Simulation summary

Q: What does HSE06 give for Cd4Al3GaAs4O4 (P1) (on the lattice of Mg4Al3GaAs4O4)?
A: The theoretical band-gap energy is 1.35 eV.

Q: What does r2SCAN-L give for TiRuCu (I4mm)?
A: The theoretical band-gap energy is 0.00 eV.

Q: What does HSE06 give for GaAlAs2 (P3m1) ((0001)-plane biaxial strain: +1.5%)?
A: The theoretical band-gap energy is 1.38 eV.

Q: What does DD-r2SCANH give for α-strontium metasilicate (C2/c) ((001)-plane biaxial strain: +1.2%)?
A: The theoretical band-gap energy is 8.54 eV.

Q: What does optB88-vdW give for TiAl3-type Pd3In (I4/mmm) ([110] axis strained by +2.25%, remaining dimensions unchanged)?
A: The theoretical band-gap energy is 0.00 eV.

Task: estimate the GGA-PBEsol result for half-Heusler YPdSb ((001)-plane biaxial strain: -3.6%) (remark: doubtful: the gap is so narrow that the bands may be crossed or inverted).
Answer: theoretical band-gap energy 0.09 eV

Q: What does rev-vdW-DF2 give for Sn2Te (P6_3/mmc) (in the unit cell of Pt2Te)?
A: The theoretical band-gap energy is 0.00 eV.

Task: estimate the HISS result for Ca2PdSn (P4/mmm).
Answer: theoretical band-gap energy 0.00 eV

Q: What does HSE06 give for Na4HF3 (Pm-3m)?
A: The theoretical band-gap energy is 6.75 eV.

Q: What does HISS give for ZrTiIr (Imma)?
A: The theoretical band-gap energy is 0.00 eV.

Q: What does HISS give for ZnCdSSe (Cm) ((001)-plane biaxial strain: +0.5%)?
A: The theoretical band-gap energy is 2.56 eV.
In the lab, Cd0.5Zn0.5S0.5Se0.5 (wurtzite, P63mc) shows a band gap of 2.43 eV (film, 300 K, optical transmission).

Task: estimate the HSE06+D3 result for AuS (C2/m) (-2.25% biaxial strain in the (100) plane).
Answer: theoretical band-gap energy 1.47 eV

Q: What does HISS give for B3P2N (P3m1)?
A: The theoretical band-gap energy is 1.54 eV.

Q: What does r2SCAN+rVV10 give for In3AlN4 (R3m)?
A: The theoretical band-gap energy is 0.45 eV.

Q: What does HSE06 give for WIr3O8 (R-3)?
A: The theoretical band-gap energy is 0.00 eV.

Q: What does HSE06 give for 1T-TiSe2 (P-3m1)?
A: The theoretical band-gap energy is 0.00 eV.
Measurements on it find a band gap of 0.08 eV (1T, normal state (1x1x1), 300 K, ARPES).

Q: What does r²SCAN give for BeAl2Te4 (I-4)?
A: The theoretical band-gap energy is 2.14 eV.

Task: estimate the HSE06 result for rock-salt SrO (Fm-3m) (-2.4% biaxial strain in the (110) plane).
Answer: theoretical band-gap energy 4.66 eV
Experiment gives unstrained SrO (Fm-3m) a band gap of 5.77 eV.

Q: What does LC-ωPBE give for Cd3BeS3Te (R3m)?
A: The theoretical band-gap energy is 6.83 eV.

Q: What does HISS give for In3Ga5Se5S3 (P3m1) (under 2 GPa)?
A: The theoretical band-gap energy is 1.88 eV.

Task: estimate the r²SCAN result for A15 Ta3Si (Pm-3n).
Answer: theoretical band-gap energy 0.00 eV
In experiments on it, the band gap is 0 eV (A15, a metal, no gap).

Task: estimate the WC result for 2H-CuAlO2 (P63/mmc) (-3.6% biaxial strain in the (11-20) plane).
Answer: theoretical band-gap energy 2.35 eV

Q: What does HSE03 give for titanium monoarsenide (P6_3/mmc)?
A: The theoretical band-gap energy is 0.00 eV.

Task: estimate the SCAN+rVV10 result for Ti2ZrS5Se (P3m1) (remark: doubtful: the gap is so narrow that the bands may be crossed or inverted).
Answer: theoretical band-gap energy 0.05 eV